Simulation summary

Crystal & Space group & Case & Functional & Remark & Result & measured \\
\hline
vanadium hafnium carbide V$_4$Hf$_2$C$_5$ & R-3m & - & DFT (PBEsol) & - & density 8.364 g/cm³; mean distance to the nearest neighbour 2.041 Å; lattice constant a 3.298 Å; lattice constant c 39.26 Å; mean distance from the V site to its 4 nearest neighbours 1.978 Å & - \\
niobium tungsten selenide NbWSe$_4$ & C2/m & biaxially strained by -1% in the (100) plane & PBE+D3(BJ) & doubtful & density of states within about 0.4 eV of the Fermi level 0.463 states/eV per atom & - \\
scandium indium aluminum nitride Sc$_3$InAlN$_5$ & I4mm & - & LAK & - & calculated smallest direct gap 0.974 eV & - \\
zirconium titanium silicide ZrTi$_3$Si$_4$ & Pm & +1% biaxial strain parallel to (001), zero out-of-plane strain & DFT (PBE) & - & density of states within about 0.2 eV of the Fermi level 0.321 states/eV per atom & - \\
lead cadmium telluride PbCdTe$_2$ & P4/mmm & - & rVV10 & - & volume 32.9 Å³/atom & - \\
strontium zirconium titanium oxide Sr$_2$ZrTiO$_6$ & P4/mmm & - & DFT (PBEsol) & doubtful: it includes the strain energy of another functional's geometry & energy of formation -3.26 eV/atom & - \\
B1 hafnium carbide & - & biaxially strained by -0.5% in the (001) plane & DFT (PBE) & - & volume 12.4 Å³/atom & - \\
Y3NbO7 & Cmcm & - & MACE-MPA-0+D3(BJ) (machine-learned potential) & - & bulk modulus 143 GPa & - \\
Ti2ZrO6 & Immm & - & r2SCAN meta-GGA & doubtful & hole mass (harmonic mean over directions) 0.617 m_e & - \\
Hf$_3$Zr$_2$CN$_4$ & R3m & biaxially strained by +2% in the (10-10) plane & MACE-MPA-0 (machine-learned potential) & - & volume 12.3 Å³/atom & - \\
LiVSSe & Cm & - & DFT (PBEsol) & - & volume 15.9 Å³/atom & - \\
wurtzite ZnSe & P63mc & - & DFT-LDA & - & volume 21.8 Å³/atom & volume = 22.39 Å³/atom (diffraction) \\
tin mercury sulfide SnHgS$_2$ & P4mm & - & rev-vdW-DF2 & - & energy of formation -0.18 eV/atom & - \\
beta-silicon nitride & - & biaxially strained by +0.5% in the (0001) plane & HSE06@PBE & - & calculated smallest direct gap 5.994 eV & unstrained Si3N4 (γ, spinel, Fd-3m): band gap = 5.05 eV \\
indium gallium aluminum nitride In$_2$GaAlN$_4$ & Aem2 & - & DFT-LDA & doubtful: it includes the strain energy of another functional's geometry & energy relative to the I-4 order 9.111 meV/atom & - \\
MoOsSe2Te2 & P2/m & - & DFT (PBE) & - & volume 22.2 Å³/atom & - \\
cinnabar-type mercury selenide & P3$_2$21 & biaxially strained by +1% in the (0001) plane & PBE+D3 & - & calculated band gap 0.61 eV & unstrained HgSe (F-43m): band gap = 0.0 eV (zero-gap material) \\
Pt2Pb7Sn & Cm & +1% biaxial strain in the (001) plane & DFT (PBE) & doubtful: the k-mesh, or the interpolation on it, may be too coarse & density of states within about 0.2 eV of the Fermi level 0.538 states/eV per atom & - \\
CdZn3S4 & P3m1 & - & WC & - & elastic constant C33 149.5 GPa; elastic constant C44 21.46 GPa & - \\
Ru$_2$PAs & Pmc2$_1$ & - & DFT (PBE) & - & calculated band gap 0.00 eV & - \\
spinel zinc gallate & Fd-3m & uniaxial [111] strain of +2% & GFN1-xTB (tight binding) & - & volume 11.8 Å³/atom & - \\
WSSe & P-3m1 & +1.2% uniaxial strain along [1-100] & GFN1-xTB (tight binding) & - & volume 18.1 Å³/atom & - \\
SnMoSe4 & P21/m & - & DFT-LDA & - & calculated band gap 0.00 eV & - \\
tantalum tungsten silicide Ta$_2$WSi$_6$ & C222 & - & MACE-MPA-0 (machine-learned potential) & - & bulk modulus 277 GPa & - \\
Co-Ni-Pt compound Co$_2$NiPt & I4/mmm & - & EAM (force field) & - & shear modulus (Hill average) 57.85 GPa; Young's modulus (Hill average) 158.0 GPa; elastic constant C11 232.3 GPa; elastic constant C12 174.4 GPa; elastic constant C13 177.4 GPa; elastic constant C33 241.9 GPa & - \\
SnGeSi$_2$O$_8$ & Imm2 & pressurized to 5 GPa & r2SCAN meta-GGA & - & calculated smallest direct gap 3.600 eV & - \\
cobalt nickel silicide Co$_4$NiSi$_{10}$ & Immm & pressurized to 2 GPa & r2SCAN meta-GGA & - & volume 12.4 Å³/atom & - \\
GaAlSb2 & P3m1 & - & DFT (PBEsol) & - & calculated band gap 0.22 eV & - \\
zirconium silicate & P6$_3$mc & biaxially strained by +1% in the (0001) plane & DFT (PBEsol) & - & strain normal to the (0001) plane -1.282 % & - \\
rubidium silver copper bromide RbAgCuBr$_4$ & P4$_2$/mmc & biaxially strained by +2% in the (100) plane & PET-OMat-S (machine-learned potential) & - & volume 38.0 Å³/atom & - \\
CrMoN$_3$F$_3$ & Cm & - & DFT (PBEsol) & - & density of states within about 0.2 eV of the Fermi level 0.221 states/eV per atom; spin polarisation near the Fermi level 48.46 %; largest spin moment on one atom 0.965 μB & - \\
iridium cobalt silicide IrCo$_3$Si$_4$ & Pm & - & MACE-MPA-0 (machine-learned potential) & without LO-TO splitting & top optical phonon 416 cm-1 & - \\